First-principles data

Al3NAs2 [I-4m2, tetragonal], under uniaxial strain of +1.5% in the [110] direction; r2SCAN; lattice constant a: 3.750 Å; lattice constant c: 15.19 Å; density: 3.806 g/cm³; mean distance to the nearest neighbour: 2.219 Å; shortest distance from Al to its first shell of neighbours: 2.045 Å; longest distance from Al to its first shell of neighbours: 2.393 Å
ZrSnTe4 [P3m1]; r2SCAN+D3(BJ); lattice constant a: 4.053 Å; lattice constant c: 13.61 Å; density: 6.181 g/cm³; mean distance to the nearest neighbour: 2.922 Å
layered LiCoO2 [R-3m]; r2SCAN; lattice constant a: 2.809 Å; lattice constant c: 13.95 Å; density: 5.117 g/cm³; mean distance to the nearest neighbour: 1.956 Å; mean distance from Li to its 6 nearest neighbours: 2.083 Å; vs experiment: a = 2.82, c = 14.06 Å (layered), density 5.1 g/cm³
HgCdSeTe [R3m, rhombohedral]; r2SCAN; lattice constant a: 4.505 Å; lattice constant c: 44.05 Å; density: 6.688 g/cm³; mean distance to the nearest neighbour: 2.732 Å; shortest distance from Cd to its first shell of neighbours: 2.709 Å; longest distance from Cd to its first shell of neighbours: 2.848 Å
Mg3ZnSeTe3 [Cm], +1.5% biaxial strain in the (100) plane; HSE06; lattice constant a: 14.55 Å; lattice constant b: 4.488 Å; lattice constant c: 7.779 Å; density: 3.984 g/cm³; mean distance to the nearest neighbour: 2.660 Å; shortest distance from Se to its first shell of neighbours: 2.545 Å
Cs3K2AuSb2 [R-3m], -1.2% biaxial strain in the (0001) plane; r2SCAN; lattice constant a: 6.175 Å; lattice constant c: 29.45 Å; density: 4.699 g/cm³; mean distance to the nearest neighbour: 3.313 Å; shortest distance from K to its first shell of neighbours: 3.645 Å; longest distance from K to its first shell of neighbours: 3.837 Å
V4C [I4_1/amd, tetragonal]; r2SCAN; lattice constant a: 6.557 Å; lattice constant c: 5.484 Å; density: 6.079 g/cm³; mean distance to the nearest neighbour: 2.032 Å
Sc3GaO [Pm-3m]; r2SCAN; lattice constant a: 4.336 Å; density: 4.492 g/cm³; mean distance to the nearest neighbour: 2.348 Å; shortest distance from Ga to another atom: 3.066 Å
Sn3Co2Mn [Cmmm, orthorhombic], -1% (100) biaxial strain; r2SCAN; lattice constant a: 5.553 Å; lattice constant b: 8.760 Å; lattice constant c: 4.319 Å; density: 8.361 g/cm³; mean distance to the nearest neighbour: 2.607 Å; shortest distance from Sn to its first shell of neighbours: 2.593 Å
SnAg2MgSe4 [P-42m, tetragonal], under uniaxial strain of +3% in the [001] direction; r2SCAN; lattice constant a: 5.860 Å; lattice constant c: 6.411 Å; density: 5.089 g/cm³; mean distance to the nearest neighbour: 2.594 Å; shortest distance from Ag to its first shell of neighbours: 2.662 Å; longest distance from Ag to its first shell of neighbours: 2.662 Å
ZnIr2V [P4/mmm, tetragonal], at 2 gigapascals; r2SCAN; lattice constant a: 2.820 Å; lattice constant c: 6.825 Å; density: 15.32 g/cm³; mean distance to the nearest neighbour: 2.607 Å; shortest distance from Zn to its first shell of neighbours: 2.660 Å; longest distance from Zn to its first shell of neighbours: 2.820 Å
Al5AsSb4 [R3m]; r2SCAN; lattice constant a: 4.304 Å; lattice constant c: 52.70 Å; density: 4.105 g/cm³; mean distance to the nearest neighbour: 2.608 Å; shortest distance from Al to its first shell of neighbours: 2.469 Å; longest distance from Al to its first shell of neighbours: 2.673 Å
Co2CaBP [I4mm, tetragonal]; r2SCAN; lattice constant a: 3.599 Å; lattice constant c: 10.37 Å; density: 4.937 g/cm³; mean distance to the nearest neighbour: 2.218 Å
TaPt [Cmcm]; r2SCAN; lattice constant a: 2.802 Å; lattice constant b: 10.37 Å; lattice constant c: 4.572 Å; density: 18.81 g/cm³; mean distance to the nearest neighbour: 2.723 Å; shortest distance from Ta to its first shell of neighbours: 2.723 Å
Ni2VTiSi4 [P4/mmm, tetragonal]; PBEsol; lattice constant a: 3.788 Å; lattice constant c: 6.728 Å; density: 5.650 g/cm³; mean distance to the nearest neighbour: 2.513 Å
CuSnBi [F-43m], at 3 GPa; r2SCAN; lattice constant a: 6.539 Å; density: 9.296 g/cm³; mean distance to the nearest neighbour: 2.831 Å; shortest distance from Cu to its first shell of neighbours: 2.831 Å; longest distance from Cu to its first shell of neighbours: 2.831 Å; change in volume: -3.936 %
IrSF [P3m1]; HSE06+D3; lattice constant a: 3.343 Å; lattice constant c: 4.888 Å; density: 8.538 g/cm³; mean distance to the nearest neighbour: 2.247 Å; shortest distance from Ir to its first shell of neighbours: 2.244 Å; longest distance from Ir to its first shell of neighbours: 2.254 Å
ordered Nb0.25Ta0.75 [Immm, orthorhombic], at 8 gigapascals; r2SCAN; lattice constant a: 3.264 Å; lattice constant b: 4.620 Å; lattice constant c: 9.206 Å; density: 15.21 g/cm³; mean distance to the nearest neighbour: 2.797 Å; mean distance from the Ta site to its 8 nearest neighbours: 2.831 Å
Ta2NbSi [Ama2]; r2SCAN; lattice constant a: 5.141 Å; lattice constant b: 7.181 Å; lattice constant c: 7.182 Å; density: 12.10 g/cm³; mean distance to the nearest neighbour: 2.607 Å; shortest distance from Nb to its first shell of neighbours: 2.507 Å
Ir2Hf2Y [Fmmm, orthorhombic]; r2SCAN; lattice constant a: 6.287 Å; lattice constant b: 6.292 Å; lattice constant c: 10.95 Å; density: 12.74 g/cm³; mean distance to the nearest neighbour: 2.755 Å; mean distance from Hf to its 4 nearest neighbours: 2.668 Å
Hg5Mg2Te7 [R3m, rhombohedral]; r2SCAN; lattice constant a: 4.633 Å; lattice constant c: 79.12 Å; density: 6.587 g/cm³; mean distance to the nearest neighbour: 2.829 Å
RuLiF6 [R-3, rhombohedral]; r2SCAN (remark: doubtful); lattice constant a: 5.027 Å; mean distance from the Li site to its 6 nearest neighbours: 2.011 Å; vs experiment: a = 5.074, c = 13.524 Å (299 K, synchrotron powder XRD)
CuPt-ordered Ga2AsSb [R3m]; r2SCAN; lattice constant a: 4.178 Å; lattice constant c: 20.48 Å; density: 5.410 g/cm³; mean distance to the nearest neighbour: 2.508 Å; shortest distance from As to its first shell of neighbours: 2.454 Å; longest distance from As to its first shell of neighbours: 2.529 Å
BaMn2Bi2 [I4/mmm], at 0.5 GPa; r2SCAN; lattice constant a: 4.492 Å; lattice constant c: 14.68 Å; density: 7.461 g/cm³; mean distance to the nearest neighbour: 3.010 Å; shortest distance from Mn to its first shell of neighbours: 2.831 Å; longest distance from Mn to its first shell of neighbours: 3.176 Å; vs experiment: BaMn2Bi2 (ThCr2Si2-type tetragonal, I4/mmm) at ambient pressure: a = 4.49, c = 14.687 Å (300 K, powder XRD)
ordered Hf0.5Zr0.5S2 [P2/m, monoclinic], -1.6% (001) biaxial strain; r2SCAN+D3(BJ); lattice constant a: 5.757 Å; lattice constant b: 3.587 Å; lattice constant c: 6.339 Å; density: 5.048 g/cm³; mean distance to the nearest neighbour: 2.533 Å; shortest distance from S to its first shell of neighbours: 2.526 Å
PbSi3C3Sn [Pm, monoclinic], +2% (001) biaxial strain; r2SCAN; lattice constant a: 6.291 Å; lattice constant b: 3.287 Å; lattice constant c: 6.362 Å; density: 5.632 g/cm³; mean distance to the nearest neighbour: 2.001 Å; shortest distance from Sn to its first shell of neighbours: 2.259 Å
CaSnS2 [P4/mmm], -1.5% biaxial strain in the (001) plane; r2SCAN; lattice constant a: 4.012 Å; lattice constant c: 5.781 Å; density: 3.978 g/cm³; mean distance to the nearest neighbour: 2.837 Å; shortest distance from S to its first shell of neighbours: 2.837 Å; longest distance from S to its first shell of neighbours: 2.890 Å
TaRuCo [P63/mmc], +1.5% uniaxial strain along [0001]; r2SCAN; lattice constant a: 4.208 Å; lattice constant c: 5.363 Å; density: 13.77 g/cm³; mean distance to the nearest neighbour: 2.513 Å; shortest distance from Co to its first shell of neighbours: 2.430 Å; longest distance from Co to its first shell of neighbours: 2.775 Å
Y2O3 [Pbcn], at 20 GPa; r2SCAN; lattice constant a: 8.007 Å; lattice constant b: 5.576 Å; lattice constant c: 5.695 Å; density: 5.898 g/cm³; mean distance to the nearest neighbour: 2.169 Å; shortest distance from Y to its first shell of neighbours: 2.169 Å; vs experiment: Y2O3 (cubic, Ia-3) at ambient pressure: density 5.03 g/cm³ (X-ray density)
Zn2CdMg2Te5 [R3m, rhombohedral]; r2SCAN; lattice constant a: 4.475 Å; lattice constant c: 55.26 Å; density: 4.833 g/cm³; mean distance to the nearest neighbour: 2.722 Å
magnesium germanium arsenide [I-42d, tetragonal]; r2SCAN; lattice constant a: 5.957 Å; lattice constant c: 11.11 Å; density: 4.158 g/cm³; mean distance to the nearest neighbour: 2.482 Å
Bi2Ni2LaBa [P-3m1, trigonal]; r2SCAN; lattice constant a: 4.510 Å; lattice constant c: 9.336 Å; density: 8.196 g/cm³; mean distance to the nearest neighbour: 2.884 Å